DFT results

Q: What does mBJ give for SnPbS$_{2}$ in Amm2?
A: The computed largest spacing between adjacent energy levels near the Fermi level is 1.116 eV and the computed occupied-unoccupied gap is 1.116 eV.
In the lab, SnPbS2 (Pnma) shows an optical gap of 1.05 eV.

Task: estimate the MACE-MPA-0 (machine-learned potential) result for IrCo$_{2}$PdSi$_{8}$ in P2/m.
Answer: enthalpy of formation -0.4 eV atom⁻¹

Q: What does PBEsol give for the (100) surface of HfO2 in Pca21 (10.4 Å film)?
A: The surface energy σ is 1.6 J/m^2.

Q: What does r2SCAN give for NbTaC$_{2}$ in Pm?
A: The computed E$_{g}$ is 0.0 eV.

Task: estimate the PBE+D3(BJ) result for a sheet of Re3S4Cl in P-1 (1 layer).
Answer: computed E$_{g}$ 1.5 eV

Task: estimate the PBEsol result for the (100) surface of RuNiGe2 in P21 (9.4 Å film).
Answer: mean density of states in a window of roughly ±0.2 eV centred on E$_{F}$ 0.523 states/eV per atom

Task: estimate the PBEsol result for neutral V$_{O}$ (site 1 of 2) in NbTaLi$_{2}$O$_{6}$ in R3 (40-atom cell, chemical potentials of the pure elements).
Answer: formation enthalpy 6.3 eV

Q: What does optB88-vdW give for the (11-20) surface of InAlSb2 in P3m1 (8.9 Å film)?
A: The electron affinity χ is 3.9 eV.

Q: What does PBEsol give for neutral V$_{N}$ (site 2 of 2) in delta-molybdenum mononitride in P6$_{3}$mc (32-atom simulation cell)?
A: The average outward movement of the atoms coordinating the defect site is 0.030 Å and the displacement d$_{max}$ of the most displaced host atom is 0.101 Å.

Task: estimate the RPBE+D3 result for the (11-20) surface of Cu2InAlO4 in R-3m (7.7 Å film) (remark: doubtful: it includes the strain energy of another functional's geometry).
Answer: surface energy σ 0.9 J/m^2

Task: estimate the r2SCAN result for W$_{4}$Nb(110) surface in I4/mmm (4.5-Å-thick slab).
Answer: mean density of states in a window of roughly ±0.2 eV centred on E$_{F}$ 1.059 states/eV per atom

Q: What does PBE+D3 give for a sheet of Ga$_{2}$TeSe in P6$_{3}$mc (4 monolayers) (remark: doubtful)?
A: The IP is 4.2 eV.

Q: What does PBEsol give for rock-salt ZnTe in Fm-3m?
A: The cell volume per atom is 23 Å3/atom.
Measurements on ZnTe (F-43m) find a volume of 28.22 Å³/atom (diffraction).

Q: What does PET-OMAD-S (machine-learned potential) give for V$_{4}$Ta in C2/m?
A: The minimum optical phonon frequency ω$_{min}$ at the Γ point (imaginary modes negative) is 82.69 cm^-1.

Task: estimate the r2SCAN result for a neutral Sn vacancy in Cu2FeSnSe4 in I-42m (32-atom cell).
Answer: mean density of states in a window of roughly ±0.4 eV centred on E$_{F}$ 0.443 states/eV per atom, spin polarization near the Fermi level 26.56 % and highest spin moment of any atom 3.406 μ_B

Q: What does r2SCAN give for Ge substituting for Ga (site 2 of 2) in Ga3AlAs4 in P-42m (under -1.2% of biaxial strain in the (001) plane, 1 in 12)?
A: The a-axis lattice constant is 5.612 Å, the cell length c is 5.762 Å, the average bond length at the dopant site (4 nearest neighbors) is 2.506 Å and the volumetric strain based on volume per atom is 0.731 %.

Q: What does PBEsol give for Ga$_{4}$InAs$_{5}$ in I$\bar{4}$?
A: The cell volume per atom is 24 Å3/atom.

Task: estimate the HSE06@PBE result for Te$_{Cl}$ (7-fold site) in LiCs$_{2}$Cl$_{3}$ in P2$_{1}$/m (1 out of 12).
Answer: computed largest spacing between adjacent energy levels near the Fermi level 2.886 eV, computed occupied-unoccupied gap 1.282 eV, total magnetization of the cell 1 μ_B and highest spin moment of any atom 0.350 μ_B

Q: What does r2SCAN give for AlIn$_{6}$ in C2/m?
A: The mean density of states in a window of roughly ±0.4 eV centred on E$_{F}$ is 0.420 states/eV per atom.

Q: What does r2SCAN+rVV10 give for a sheet of MoTe2?
A: The IP is 5.1 eV.

Q: What does r2SCAN give for HfTiCN(11$\bar{2}$0) surface in R3m (4.7-Å-thick slab)?
A: The mean density of states in a window of roughly ±0.2 eV centred on E$_{F}$ is 0.287 states/eV per atom.

Q: What does PBE give for the (100) surface of HfTiO4 in C2 (9.7 Å film)?
A: The IP is 7.7 eV.

Q: What does PBEsol give for NiCo$_{4}$Si$_{10}$ in R$\bar{3}$m?
A: The mean density of states in a window of roughly ±0.4 eV centred on E$_{F}$ is 0.272 states/eV per atom.

Q: What does PET-OMAD-S (machine-learned potential) give for AgNiSn2 in P-3m1?
A: The cell volume per atom is 19 Å3/atom.

Task: estimate the PBEsol result for PbAg(110) surface in Pm$\bar{3}$m (12.9-Å-thick slab).
Answer: computed E$_{g}$ 0.0 eV

Task: estimate the PET-OMat-S (machine-learned potential) result for PtCu in P4/mmm.
Answer: cell volume per atom 14 Å3/atom

Task: estimate the PBE result for Al$_{Zn}$ in ZnHgSTe in Pmm2 (1 out of 8).
Answer: a-axis lattice constant 4.208 Å, lattice parameter b 4.365 Å, cell length c 6.152 Å, average bond length at the dopant site (4 nearest neighbors) 2.493 Å and volumetric strain based on volume per atom 0.993 %

Q: What does PBE give for SnNiCuAg(100) surface in Pmn2$_{1}$ (4.5-Å-thick slab)?
A: The surface energy σ is 0.8 J/m^2.

Q: What does MACE-MPA-0 (machine-learned potential) give for Ge$_{5}$C$_{3}$ in P$\bar{4}$3m?
A: The bulk modulus B is 178 GPa.

Q: What does PBE give for In$_{2}$YN$_{3}$ in P$\bar{3}$m1?
A: The cell volume per atom is 14 Å3/atom.

Task: estimate the SevenNet-l3i5 (machine-learned potential) result for AlScLa$_{2}$O$_{6}$ in Cm.
Answer: bulk modulus B 113 GPa

Task: estimate the HSE06@PBE result for sodium antimonite(001) surface in C2/c (10.9-Å-thick slab).
Answer: computed minimum direct band gap 2.713 eV